DFT results

Within PBEsol ΔSCF, scaled to measurement, NaGdI4 in P2/m is found to have an estimated E_abs (Ce³⁺, lowest 4f→5d) of 3.05 eV.
Within r2SCAN meta-GGA, CaNb3O6 in Immm is found to have a mean atomic volume of 12.2 Å³/atom.
Within HSE06 hybrid DFT, LaTeF in P6_3/mmc is found to have a computed band gap of 1.62 eV.
Within r2SCAN meta-GGA, a (301) slab of Nb6O in Pmma is found to have a specific surface energy of 2.27 J/m2.